First-principles data

orthorhombic LiO₂Cl (Cmcm, no. 63); LDA (remark: doubtful: it relaxed to a cell whose proportions differ from the given one's by over 8%); volume per atom: 12.0 Å3/atom; vs experimental value: LiO2Cl (P42/ncm): volume = 14.35 Å³/atom (293 K, diffraction)
hexagonal ScCuPb (P6̄2m, no. 189), -1.6% biaxial strain in the (10-10) plane; PBEsol; volume per atom: 19.1 Å3/atom
orthorhombic RbZnAuTe₂ (Cmme, no. 67), +1.2% biaxial strain in the (010) plane; CHGNet 0.3.0 (machine-learned potential); volume per atom: 36.0 Å3/atom
monoclinic Sc₂VNiO₆ (P2₁/c, no. 14); PBEsol (remark: doubtful); volume per atom: 9.8 Å3/atom
orthorhombic TaMoAsP (Imm2, no. 44); r²SCAN; volume per atom: 15.9 Å3/atom
orthorhombic carbon ditelluride (CTe₂) (Pbcn, no. 60), -1.6% biaxial strain in the (001) plane; rVV10; volume per atom: 33.1 Å3/atom
tetragonal FeIr₂Rh (I4̄m2, no. 119); LDA; volume per atom: 12.9 Å3/atom
rhombohedral TiMoS₃Se (R3m, no. 160); r2SCAN+D3(BJ); volume per atom: 19.0 Å3/atom
orthorhombic BaPb₃S₄ (Cmmm, no. 65); r²SCAN; volume per atom: 28.2 Å3/atom
monoclinic Sc₅NbRu₈In₂ (P2/m, no. 10); MACE-MPA-0 (machine-learned potential); volume per atom: 16.6 Å3/atom
orthorhombic chlorine (Cl) (Cmce, no. 64); vdW-DF-cx; volume per atom: 24.7 Å3/atom; vs experimental value: volume = 29.12 Å³/atom (160 K, diffraction)
tetragonal Be₄CdTe₅ (I4̄m2, no. 119); PET-OMat-S+D3(BJ) (machine-learned potential); volume per atom: 24.0 Å3/atom
triclinic C₁₀H₆Br₂AgI₄N₂ (P1̄, no. 2), at 1 GPa; rVV10; volume per atom: 17.0 Å3/atom
MgCu2F6 (P-31m); PBEsol; volume per atom: 11.1 Å3/atom
hexagonal Hf₃Zr₃PtSb₂ (P6̄2m, no. 189), +1% biaxial strain in the (0001) plane; PBEsol; volume per atom: 21.2 Å3/atom
orthorhombic C₁₀H₄F₂O₂S (Pnma, no. 62), at 3 GPa; r2SCAN+rVV10; volume per atom: 9.6 Å3/atom; vs experimental value: C10H4F2O2S (Pnma) at ambient pressure: volume = 11.22 Å³/atom (120 K, diffraction)
hexagonal Ni₂SnSb (P6̄m2, no. 187); vdW-DF2; volume per atom: 19.9 Å3/atom
rhombohedral InAl₄N₂P₃ (R3m, no. 160), +1% biaxial strain in the (0001) plane; SevenNet-0+D3(BJ) (machine-learned potential); volume per atom: 17.2 Å3/atom
rhombohedral Au₃AgIn₄ (R3, no. 146); SevenNet-l3i5 (machine-learned potential); volume per atom: 22.0 Å3/atom
monoclinic Y₄ZnPdAu₂Al₈ (Cm, no. 8); PBEsol; volume per atom: 18.8 Å3/atom
tetragonal Ru₄CoPtAl₆ (P4/mmm, no. 123); PBEsol; volume per atom: 13.0 Å3/atom
cubic TiCu₅ (F4̄3m, no. 216), +1.5% uniaxial strain along [110]; BEEF-vdW; volume per atom: 13.3 Å3/atom
LaYP2 (R-3m); PBEsol; volume per atom: 24.3 Å3/atom
rhombohedral Sr₂PtAl (R3m, no. 160); HSE06; volume per atom: 34.3 Å3/atom
AgGaTe2 (P-4m2); vdW-DF3-opt2; volume per atom: 30.9 Å3/atom; vs experimental value: AgGaTe2 (I-42d): volume = 29.51 Å³/atom (diffraction)
LiO2 (P42/mnm); LDA; volume per atom: 8.8 Å3/atom; vs experimental value: LiO2 (Fm-3m): volume = 8.59 Å³/atom (diffraction)
cubic Zn₄P (Pm3̄m, no. 221); PBEsol; volume per atom: 19.9 Å3/atom
tetragonal Hf₄Ru₅Zn (P4/mmm, no. 123), at 15 GPa; PET-MAD-S 1.6 (machine-learned potential); volume per atom: 15.1 Å3/atom
orthorhombic Mg₂PN₃ (Cmc2₁, no. 36), +0.75% uniaxial strain along [001]; PBEsol; volume per atom: 10.8 Å3/atom; vs experimental value: unstrained Mg2PN3 (Cmc21): volume = 10.87 Å³/atom (diffraction)
monoclinic Ta₂W₅ (C2/m, no. 12), +2% biaxial strain in the (001) plane; r²SCAN; volume per atom: 16.8 Å3/atom
tetragonal Ba₂MgSe₂F₂ (P4̄m2, no. 115); MS0; volume per atom: 24.7 Å3/atom
triclinic C₇H₃ClN₂O₂ (P1̄, no. 2), +0.75% biaxial strain in the (001) plane; r2SCAN+D3(BJ); volume per atom: 12.3 Å3/atom; vs experimental value: unstrained C7H3ClN2O2 (P-1): volume = 12.91 Å³/atom (294 K, diffraction)